DFT results

Task: estimate the r²SCAN, corrected for spin-orbit coupling result for SbO2 in #33.
Answer: formation energy -1.48 eV atom⁻¹
As measured, SbO2 (Pna21) has a formation enthalpy of -907.5 kJ/mol for Sb2O4 (cervantite, 298.15 K).

Q: What does DFT-r2SCAN give for Ag2Lu in #139?
A: The formation energy is -0.31 eV atom⁻¹.

Task: estimate the DFT-PBEsol result for AuI in #138.
Answer: length of lattice vector a 4.214 angstrom and unit cell dimension c 14.156 angstrom
Measurements on it find a = 4.35, c = 13.73 Å (diffraction).

Q: What does MS2 give for Li2GeO3 in Cmc21?
A: The length of lattice vector a is 9.593 angstrom, the unit-cell edge length b is 5.446 angstrom and the unit cell dimension c is 4.847 angstrom.
Measurements on it find a = 9.634, b = 5.481, c = 4.843 Å (diffraction, on the paper's own axes).

Task: estimate the vdW-DF2 result for AlN.
Answer: calculated smallest direct gap 4.17 eV
As measured, it has a band gap of 6.0 eV (wurtzite, 300 K).

Task: estimate the revPBE result for Ru2Si3 in #60.
Answer: mean atomic volume 14.1 Å³/atom
Experiment gives it a volume of 13.45 Å³/atom (diffraction).

Task: estimate the r²SCAN+rVV10 result for ZrLi2F6 in #162.
Answer: maximum Gamma-point phonon wavenumber with the LO-TO correction 643 cm⁻¹

Task: estimate the rev-vdW-DF2 result for Ag7AsS6 in #198.
Answer: length of lattice vector a 10.479 angstrom
Experiment gives it a = 10.475 Å (diffraction).

Q: What does vdW-DF-cx give for rhombohedral Bi2Se3 in #166?
A: The bulk modulus B_0 is 38 GPa.
As measured, it has a bulk modulus of 53 GPa (rhombohedral tetradymite, 300 K, high-pressure powder XRD).

Q: What does r²SCAN-L give for AlB2-type TiB2 in P6/mmm?
A: The length of lattice vector a is 3.023 angstrom and the unit cell dimension c is 3.229 angstrom.
When it is measured, a = 3.02, c = 3.21 Å (C32).

Task: estimate the vdW-DF2 result for NiWO4 in P2/c.
Answer: mean atomic volume 11.5 Å³/atom
In the lab, NiWO4 (P2/c) shows a volume of 10.65 Å³/atom (diffraction).

Q: What does revTPSS give for Zr2La2O7 pyrochlore?
A: The mean atomic volume is 14.4 Å³/atom.
Experimentally, Zr2La2O7 (Fd-3m) has a volume of 14.35 Å³/atom (diffraction).

Task: estimate the vdW-DF3-opt2 result for Bi3(TeO6)(BO3) in P63.
Answer: mean atomic volume 14.0 Å³/atom
Measurements on it find a volume of 13.97 Å³/atom (293 K, diffraction).

Task: estimate the BLYP result for Rh2Si in #62.
Answer: net magnetic moment μ 0.00 Bohr magnetons per atom

Q: What does B3LYP give for KAl3S2O14H6 in #166?
A: The θ_D is 617 K.

Task: estimate the SCAN result for delafossite GaCuO2 in #166.
Answer: length of lattice vector a 2.969 angstrom and unit cell dimension c 17.119 angstrom
Experiment gives it a = 2.977, c = 17.171 Å (delafossite).

Q: What does SCAN give for ScRh3 in Pm-3m?
A: The formation energy is -0.67 eV atom⁻¹.
As measured, it has a formation enthalpy of -207 kJ/mol, or -0.536 eV per atom (give or take 0.015, by direct synthesis calorimetry).

Task: estimate the vdW-DF2 result for CrF2 in #14 (remark: in its own antiferromagnetic order).
Answer: net magnetic moment μ 0.00 Bohr magnetons per atom

Q: What does optB88-vdW give for B2 GaNi?
A: The formation energy is -0.30 eV atom⁻¹.
When it is measured, the formation enthalpy is -89.81 kJ/mol (powder, 298 K, direct synthesis calorimetry).

Task: estimate the G0W0 from PBE result for VAgCs2S4 in #70 (after r2SCAN+rVV10 structural relaxation).
Answer: calculated smallest direct gap 3.06 eV

Q: What does optB88-vdW give for HfCs2F6 in #164?
A: The mean atomic volume is 19.4 Å³/atom.
Measurements on it find a volume of 19.65 Å³/atom (diffraction).

Q: What does B3LYP give for hcp Zn in #194?
A: The length of lattice vector a is 2.643 angstrom and the unit cell dimension c is 5.584 angstrom.
Experiment gives it a = 2.665, c = 4.946 Å (hexagonal).

Q: What does DFT-PBEsol give for YbCl2 in #61?
A: The mean atomic volume is 23.8 Å³/atom.
Experimentally, it has a volume of 25.61 Å³/atom (diffraction).

Task: estimate the SCAN result for Cu2MgSiS4 in Pmn21.
Answer: mean atomic volume 18.5 Å³/atom
Experimentally, Cu2MgSiS4 (Pmn21) has a volume of 18.83 Å³/atom (293 K, diffraction).